Simulation summary

W2S3Se (space group P-3m1), P-3m1 order with 20% unlike pairs
functional: r2SCAN+D3(BJ)
formation energy: -0.88 eV per atom

W (tungsten)
functional: rSCAN
remark: doubtful: it includes the strain energy of another functional's geometry
energy relative to the fcc structure: -533.3 meV/atom

MgCdSnGeO6 (space group R3), (0001) biaxial strain, ε = -3%
functional: vdW-DF-cx
electron effective mass: 0.23 electron masses

Ba2ScNbO6 (space group Pmm2), (010) biaxial strain, ε = +1.2%
functional: PBEsol
energy relative to the unstrained cell: 3.192 meV/atom
mean in-plane stress, positive in tension: 3.147 GPa

MgCd2ZnS4 (space group P3m1), ordered, space group P3m1, 30% unlike pairs
functional: HSE06@PBE
calculated band gap: 2.55 eV

HfWO5 (space group Pmn2_1), -1.5% [100] uniaxial strain, lateral dimensions fixed
functional: PBEsol
electron effective mass: 0.69 electron masses

Ge8SSe7 (space group Pm), +2.4% shear, axes [010] and [100]
functional: rev-vdW-DF2
mean distance to the nearest neighbour: 2.565 Å
shortest distance from S to its first shell of neighbours: 2.442 Å
longest distance from S to its first shell of neighbours: 2.517 Å

CoCu2 (space group I4/mmm), +1.2% shear strain between [001] and [100]
functional: PBEsol
magnetic moment: 0.52 μB per atom

PbGe (space group F-43m), in the SnGe lattice
functional: PBE
density of states within about 0.2 eV of the Fermi level: 0.124 states/eV per atom

BaSO3 (barium sulfite) (space group P2_1/m)
functional: PBEsol
remark: without LO-TO splitting
highest zone-center phonon: 941 cm⁻¹

Zr4SiC (space group Imma)
functional: PET-OMAD-S (machine-learned potential)
volume: 19.6 Å³ per atom

Ga4Te3Se (space group P3m1)
functional: r2SCAN+D3(BJ)
remark: doubtful
electron effective mass: 0.15 electron masses

SrSbNO2 (space group I4/mcm)
functional: MACE-MPA-0 (machine-learned potential)
formation energy: -1.44 eV per atom

Sb2Te3 (antimony telluride) (space group R-3m), (0001) biaxial strain, ε = +2%
functional: PBE+D3(BJ)
volume: 32.0 Å³ per atom
experimental value: unstrained Sb2Te3 (R-3m): volume 31.24 Å³/atom (diffraction)

Pd3Ni3GeSi2 (space group P-6), -3% biaxial strain in the (0001) plane
functional: WC
density of states within about 0.2 eV of the Fermi level: 0.280 states/eV per atom
mean in-plane stress, positive in tension: -5.961 GPa

BaSrHfTiO6 (space group P4/nmm), (001) biaxial strain, ε = -0.75%
functional: PBEsol
remark: doubtful
electron effective mass: 0.63 electron masses

HgSnSeTe (space group R3m)
functional: PBEsol
calculated band gap: 0.00 eV

GaAlAs2 (space group P-4m2), in the GaAlP2 lattice
functional: RPBE
mean electronic relative permittivity: 9.914

SbVAs2F2 (space group P-6m2), -1.5% biaxial strain in the (0001) plane
functional: PBE+D3(BJ)
strain normal to the (0001) plane: 0.537 %

TmYAg2 (space group Fm-3m)
functional: PBE
lattice constant a: 7.294 Å
density: 8.106 g/cm³
mean distance to the nearest neighbour: 3.158 Å
shortest distance from Y to its first shell of neighbours: 3.158 Å
longest distance from Y to its first shell of neighbours: 3.158 Å

Ga8P3As3Sb2 (space group Pm)
functional: PBEsol
formation energy: -0.25 eV per atom

Mn (manganese) (space group Im-3m), at 3 GPa
functional: SCAN
density of states within about 0.2 eV of the Fermi level: 1.639 states/eV per atom
mean Fermi velocity: 2.994 10⁵ m/s
spin polarisation near the Fermi level: 58.91 %
largest spin moment on one atom: 0.873 μB
experimental value: Mn (α, I-43m) at ambient pressure: ordered moment 1.99 μB (for Mn, site II, noncollinear antiferromagnetic state, Freeman-Watson form factor, neutron diffraction)

ZnSnN2 (space group Pm)
functional: PET-OMAD-S (machine-learned potential)
energy relative to the Pna21 order: 93.45 meV/atom

SnSi3Ge4 (space group Pm)
functional: PBE
lattice constant a: 7.049 Å
lattice constant b: 4.061 Å
lattice constant c: 7.066 Å
density: 4.295 g/cm³
mean distance to the nearest neighbour: 2.457 Å
β of the conventional cell: 109.4 °

La3PrO4Cl4 (space group I4mm)
functional: PBE
calculated band gap: 0.40 eV

InTe (indium monotelluride) (space group R3m)
functional: PBE+D3
remark: doubtful: the gap is so narrow that the bands may be crossed or inverted
calculated smallest direct gap: 0.119 eV
experimental value: InTe (tetragonal TlSe-type, I4/mcm): band gap 0.4 eV (77 K, scanning tunnelling spectroscopy)

Rb2LiMoF6 (space group Fm-3m), in the Cs2LiMoF6 lattice
functional: PBEsol
calculated band gap: 1.91 eV

Sc2YAlO6 (space group R3)
functional: MACE-MPA-0 (machine-learned potential)
lowest optical phonon at the zone centre (negative if imaginary): 167.4 cm⁻¹

alpha-MnTe (space group P63/mmc)
functional: MS2
remark: not the ground state
calculated band gap: 0.00 eV
experimental value: band gap 1.27 eV

MgZn3O4 (space group Pmm2), (001) biaxial strain, ε = -0.75%
functional: PBE
remark: doubtful
hole mass (harmonic mean over directions): 0.598 m_e

SnSSe (space group P-3m1)
functional: PBE+D3(BJ)
volume: 23.0 Å³ per atom

TiBiRu2O6 (space group R3), (11-20) biaxial strain, ε = +3%
functional: vdW-DF-cx
magnetic moment: 0.08 μB per atom